According to r²SCAN, In2GaAl2P5 (space group I-4m2, tetragonal) (remark: without LO-TO splitting) has a top optical phonon of 443 cm⁻¹.

At the HSE level, RbLi2F3 (space group I4/mmm, tetragonal) shows an elastic constant C13 of 16.21 GPa, an elastic constant C33 of 86.56 GPa, an elastic constant C44 of 19.12 GPa and a Poisson's ratio (Hill average) of 0.331.

At the GGA-PBEsol level, Pb2HfZrO6 (space group R3, rhombohedral) shows a calculated band gap of 2.9 eV.

At the r²SCAN level, CuIrSnS4 (space group Imma, orthorhombic) shows a volume of 19 Å³ per atom.

At the r2SCAN+rVV10 level, ZrSi2 (space group Cmcm, orthorhombic) shows a density of states within about 0.2 eV of the Fermi level of 0.219 states/eV per atom.

At the OFR2 level, LaPdZnSi2 (space group I-4m2, tetragonal) shows a density of states within about 0.2 eV of the Fermi level of 0.249 states/eV per atom.

At the r²SCAN level, TiTaCoAl5 (space group P4/mmm) (remark: not the ground state) shows a density of 5.709 g/cm³, a mean distance to the nearest neighbour of 2.703 Å, a lattice constant a of 3.823 Å, a lattice constant c of 8.411 Å and a mean distance from the Co site to its 12 nearest neighbours of 2.760 Å.

According to DFT-LDA, CaBe (space group Pmma, orthorhombic) has a density of states within about 0.4 eV of the Fermi level of 0.790 states/eV per atom.

At the r²SCAN level, Sc2MnAuC (space group P4/mmm) (at 2 GPa) (remark: not the ground state) shows a change in volume of -1.575 %.

At the DFT-LDA level, Ag2O (space group Fm-3m, cubic) (remark: without LO-TO splitting) shows a top optical phonon of 133 cm⁻¹. In experiments on Ag2O (Pn-3m), the highest zone-centre phonon is 540 cm⁻¹ (powder, 300 K, far-infrared absorption).

According to r²SCAN, BeAg2PbTe3Se (space group P1, triclinic) has a density of 6.267 g/cm³, a mean distance to the nearest neighbour of 2.486 Å, a lattice constant a of 6.236 Å, a lattice constant b of 6.313 Å, a lattice constant c of 7.425 Å and a mean distance from the Pb site to its 4 nearest neighbours of 2.859 Å.

According to MS-PBEl, HfZrSe2Te2 (space group C2/m, monoclinic) (under biaxial strain of -1.6% in the (100) plane) has a density of states within about 0.2 eV of the Fermi level of 0.159 states/eV per atom.

According to PET-OMAD-S (machine-learned potential), CdMg4SSe4 (space group Imm2, orthorhombic) (remark: without LO-TO splitting) has a top optical phonon of 344 cm⁻¹.

According to r2SCAN+rVV10, Fe2Co (space group I4/mmm, tetragonal) has a calculated band gap of 0.0 eV.

According to HISS, Mg4Pt3AuAl2 (space group C2, monoclinic) has a calculated band gap of 0.0 eV.

At the GGA-PBEsol level, NaHSe (space group P21/m, monoclinic) shows a hole mass (harmonic mean over directions) of 0.566 m_e, a shear modulus (Hill average) of 7.09 GPa, a Young's modulus (Hill average) of 19.04 GPa, a Poisson's ratio (Hill average) of 0.342 and a longitudinal speed of sound in a polycrystal of 3.124 km/s.